Computed values

crystal & symmetry & case & functional & result & measured \\
\hline
Sc$_{5}$InN$_{6}$ & P2/m, No. 10 & - & PBE & incompressibility 192 GPa & - \\
PbSnO$_{3}$ & P4mm, No. 99 & at 4 GPa & HSE06 & computed smallest valence-to-conduction band gap at the same k-point 4.173 eV & PbSnO3 (Fd-3m) at ambient pressure: band gap = 2.8 eV (powder, UV-vis diffuse reflectance) \\